DFT results

Compound; Symmetry; Case; measured; Functional; Remark; Result
VMg₃O₄; P2/c; under biaxial strain of -2.4% in the (100) plane; -; HSE06; -; V/N 9.1 A^3/atom
yttrium nitride; P6₃/mmc; -; YN (Fm-3m): smallest direct gap = 1.45 eV (powder, optical absorption edge); r2SCAN0; -; theoretical minimum direct band gap 2.972 eV
VTlK₂Se₄; I4̄2m; at p = 0.5 GPa; -; PET-OMat-S+D3(BJ) (machine-learned potential); -; V/N 28.7 A^3/atom
Al₄ScCuO₈; R3m; -; -; HSEsol; without LO-TO splitting; highest optical phonon frequency at Γ 780 cm^-1
RhCuTe4; P2/m; -0.8% uniaxial strain along [100]; -; PBEsol+DMFT; -; theoretical VBM–CBM gap 0.00 eV
Zr₂S; P6₃/mmc; -0.75% [0001] uniaxial strain; -; HSE06; -; lowest ω_opt(Γ) (< 0 if imaginary) 91.05 cm^-1
half-Heusler IrHfSb; -; -; -; LDA; -; V/N 20.0 A^3/atom
Ga₃Sc₂La; P4/mmm; -; -; vdW-DF-cx; -; V/N 20.8 A^3/atom
Mg₅BaP₄; P3̄m1; +0.75% [11̄00] uniaxial strain; -; MACE-MPA-0 (machine-learned potential); -; V/N 22.3 A^3/atom
Cu₂Nb; I4/mmm; -; -; HSEsol; -; theoretical VBM–CBM gap 0.00 eV
AuPdYMg; F4̄3m; -; -; LDA; -; heat of formation -0.80 eV per atom
Mg2ZrPt3; P4/mmm; -; -; PBEsol; doubtful: two programs disagree under PBEsol; "G_H 49.17 GPa; Young's modulus E in the Hill approximation 131.7 GPa; v_t (polycrystal) 1.988 km s⁻¹; Θ_D (elastic) 263.0 K"
InCu₄Mn; F4̄3m; +3% [110] uniaxial strain; -; PBEsol; -; net magnetization 0.67 μ_B/atom
RhIr; P6̄m2; -; -; LDA; -; "ab-plane ρ × λ 4.813 10⁻¹⁶ Ω m²; c-axis resistivity scaling figure of merit (ρ_0λ) 3.100 10⁻¹⁶ Ω m²"
Lu2ZnIn; P4/mmm; -; -; SOGGA; -; V/N 21.9 A^3/atom
IrGeTe₄; P1̄; -; -; PBEsol; -; "density of states within about 0.4 eV of the Fermi energy 0.439 states/eV per atom; highest phonon frequency at q = 0 for the cell used in the calculation 186.2 cm^-1"
Ba₄OSe₃; R3̄m; -; -; r²SCAN; -; m_e* 0.44 m0
rhombohedral perovskite potassium niobate; -; ε_biax = +2% in the (0001) plane, all other strains zero; -; HSE06; -; theoretical VBM–CBM gap 3.79 eV
CdB2GeO6; R-3; -; -; PBEsol; -; V/N 9.7 A^3/atom
TiNb2Ir9; P-3m1; -; -; r²SCAN; -; heat of formation -0.73 eV per atom
YCo2Sn; I4/mmm; on the lattice of YRh2Sn; -; r²SCAN; without LO-TO splitting; highest optical phonon frequency at Γ 211 cm^-1
AlInLi₂Se₂S₂; C2; -; -; MACE-MPA-0 (machine-learned potential); -; "G_H 18.58 GPa; Young's modulus E in the Hill approximation 47.52 GPa; highest phonon frequency at q = 0 for the cell used in the calculation 401.3 cm^-1; ΔE_mix vs. I4̄ Li₂InAlSe₄ and I4̄ Li₂InAlS₄ 7.546 meV/atom; Poisson's ratio ν_H in the Hill approximation 0.279; v_L (polycrystal) 4.254 km s⁻¹"
PtRuW₂; Cmmm; -; -; rSCAN; -; theoretical VBM–CBM gap 0.00 eV
calcium ferrate(VI); I4̄; using the CaRuO₄ cell parameters; -; HSE06; -; theoretical VBM–CBM gap 3.04 eV